Simulation summary

| crystal | space group | case | method | remark | maximum site-projected spin moment [μB] | measured |
|---|---|---|---|---|---|---|
| Co₃Al₂GeO₈ | Imm2 | - | WC | - | 2.357 | - |
| manganese selenide | R3̄m | - | DFT-PBE | - | 4.162 | - |
| barium nickel fluoride | Cmc2₁ | - | TPSS | - | 1.719 | ordered moment 1.96 μB (for Ni, 4.2 K, powder neutron diffraction) |
| Li₂VAlO₄ | Pmmn | (1 0 0)-oriented surface, film 10.1 angstroms in thickness | DFT-HSE06 | - | 1.473 | - |
| LiSrTiH₆ | F4̄3m | - | DFT-PBE | - | 0.817 | - |
| Bi5SbTe6 | P3m1 | neutral Bi vacancy (site 2 of 5), 36-atom cell | PBE+D3(BJ) | - | 0.047 | - |
| BiSbSeTe₂ | - | As on the Te site (As_Te) (site 2 of 4) in a sheet, sublattice concentration 1/8 | DFT-PBE | - | 0.105 | - |
| Al₃V₃C₄O₄ | Pm | - | DFT-HSE06 | - | 1.298 | - |
| YCdInO₄ | R3m | neutral In vacancy defect (Vac_In), calculated in a cell of 28 atoms | DFT (LDA) | - | 0.430 | - |
| TiVO₄ | Pmn2₁ | (1 0 0)-oriented surface, film 7.3 angstroms in thickness | DFT-PBE | - | 0.542 | - |
| Sr2SbVO6 | Fm-3m | - | DFT-PBEsol | - | 1.778 | - |
| MnNiP₂S₆ | C2 | 2D slab, 2-layer | rev-vdW-DF2 | - | 4.241 | - |
| Fe₂TeSO₈F₂ | C2 | - | DFT-PBEsol | - | 3.705 | - |
| HfNbTiGeO8 | P222 | - | DFT-PBEsol | - | 0.298 | - |
| Ba₂MnSnO₆ | P3̄m1 | - | DFT-PBE | - | 2.740 | - |
| manganese sulfide | R3̄m | - | DFT-PBEsol | - | 4.039 | MnS (α, Fm-3m): ordered moment 5 μB (for Mn, low temperature, neutron diffraction) |
| MgNiO₂ | C2/m | - | r2SCAN+rVV10 | - | 1.669 | - |
| CdMnTe₂ | P3m1 | (112̄0)-oriented surface, film 9.0 angstroms in thickness | DFT-PBE | not the ground state | 4.710 | - |
| NiClI | R3m | 2D slab, 2-layer | HSE03 | - | 1.545 | - |
| cesium bromide | I4/mmm | neutral interstitial H atom (Hᵢ), biaxial ε∥ = -1.5% on (001), 32 atoms/cell | DFT-PBE | doubtful | 0.800 | - |
| Co₂FeSi | Fm3̄m | - | DFT-PBEsol | - | 2.697 | ordered moment 2.6 μB (L2_1 full Heusler, for Fe, 300 K, XMCD at L2) |
| chromium tantalate | I4₁md | - | DFT-PBEsol | - | 2.321 | - |
| Ti3VO8 | C2/m | - | DFT-PBEsol | - | 0.658 | - |
| GaAlAs2 | P1 | neutral Al vacancy (site 3 of 3), 24-atom cell | MS2 | - | 0.145 | - |
| Ti₃MnO₈ | P6₃mc | - | DFT-PBE | - | 2.743 | - |
| GdLuO₃ | Pnma | - | RPBE+U | - | 6.837 | - |
| CaGe | - | (001) film, about 8 Å thick, with Gd for the outermost Ca | DFT-PBE | - | 7.384 | - |
| Cd2ZnTe3 | I-4m2 | Mn substituting for Zn, 1 in 5 | DFT-PBEsol | - | 4.152 | - |
| ThCr₂B₆ | Immm | F on the B site (F_B) (site 2 of 2), dopant: F, 16.7% | DFT-PBEsol | doubtful: differences from other cells or methods may come from unequal k-meshes, smearings or other settings | 0.563 | - |
| MnBi₂Se₄ | P1̄ | - | DFT-r2SCAN | not the ground state | 4.323 | MnBi2Se4 (C2/m): ordered moment 3.45 μB (single crystal, for Mn, 4.2 K, single-crystal neutron diffraction) |
| VCrO2Cl2 | Pmm2 | sheet, 2 layers | rev-vdW-DF2 | - | 2.884 | - |
| wurtzite aluminum nitride | P6₃mc | neutral Al vacancy defect (Vac_Al), biaxial ε∥ = -1.5% on (0001), 36 atoms/cell | DFT-PBE | - | 0.419 | - |